Simulation summary

Compound & experiment & Method & Length of lattice vector a [Å] & Cell length b [Å] & Lattice constant c [Å] \\
\hline
fersmite (Nb2CaO6) & a = 14.986, b = 5.748, c = 5.225 Å (powder, X-ray diffraction, on the paper's own axes) & RPBE & 15.211 & 6.059 & 5.279 \\